Computed values

* WN (P63mc): r²SCAN lattice parameter a 2.903 Å, unit-cell edge length c 6.443 Å, theoretical density 13.97 g/cm³, average nearest-neighbor distance 1.998 Å, smallest separation between any tungsten atom and another atom 1.998 Å; vs experiment: WN (hexagonal, P-6m2): density 15940 kg/m³
* orthorhombic NiSb (Cmcm, #63): PBEsol atomic volume 16.9 Å³/atom; vs experiment: NiSb (P63/mmc): volume 17.22 Å³/atom (diffraction)
* bcc Li: PBE elastic constant C44 11.55 GPa, Voigt-Reuss-Hill Poisson ratio ν_VRH 0.359; vs experiment: C44 8.8 GPa (298 K, EBSD-coupled nanoindentation), Poisson's ratio 0.35 (298 K, Hill average of elastic constants measured by nanoindentation)
* D022 NbAl3: vdW-DF-cx atomic volume 15.9 Å³/atom
* cubic Ba2CaTeO6 (Fm-3m, #225): PBEsol Hill-averaged shear modulus G_H 70.22 GPa, aggregate Young's modulus Y (VRH) 175.3 GPa, elastic constant C11 228.4 GPa, elastic constant C12 59.79 GPa, elastic constant C44 62.14 GPa
* cubic perovskite CaSnO3 (Pm-3m): AM05 frequency of the lowest Γ-point optical mode (negative values denote imaginary frequencies) -144.8 1/cm
* tetragonal AlVO4 (I-4m2, #119): PBEsol (remark: doubtful: it includes the strain energy of another functional's geometry) ΔH_f -2.51 eV atom⁻¹
* Ge7Sn (P3m1), +1% biaxial strain in the (0001) plane: GFN1-xTB (tight binding) atomic volume 25.5 Å³/atom
* Rh5PtB6 (R32): PBEsol electronic density of states near the Fermi level (within about 0.4 eV) 0.235 states/eV per atom
* cubic ordered AlSb0.25As0.75 (P-43m, #215): r2SCANh calculated smallest valence-to-conduction band gap at the same k-point 1.566 eV
* rhombohedral ordered Mg0.4Zn0.6O (R3m, #160), uniaxial strain ∥ [0001]: -2%: SevenNet-0 (machine-learned potential) atomic volume 12.2 Å³/atom
* monoclinic Fe3Co2Ni (P2/m, #10), +2% biaxial strain in (100), no Poisson relaxation: PBE average nearest-neighbor distance 2.471 Å, shortest bond length from Co to its first coordination sphere 2.454 Å, maximum first-shell Co–neighbour separation r_max 2.981 Å